{"formula": "BF3", "sg": "P2_12_12_1, No. 19", "xc": "r2SCAN+D4", "density [g/cm³]": 2.24, "experimental value": "BF3 (phase not stated): density 1.87 g/cm³ (143 K, solid, relative density)"}
{"formula": "Ni5O12Te2", "sg": "R3, No. 146", "xc": "r2SCAN+U", "volume [Å³/atom]": 10.5}
{"formula": "MnO6Pb2Si", "sg": "C2/c, No. 15", "xc": "r2SCAN+U", "largest atomic moment [μB]": 2.66, "magnetisation [T]": 0.26, "lead of parallel spins over the best other order [meV per magnetic atom]": 1}
{"formula": "rutile IrO2", "xc": "PBEsol", "volume [Å³/atom]": 10.5, "experimental value": "volume 10.68 Å³/atom (diffraction)"}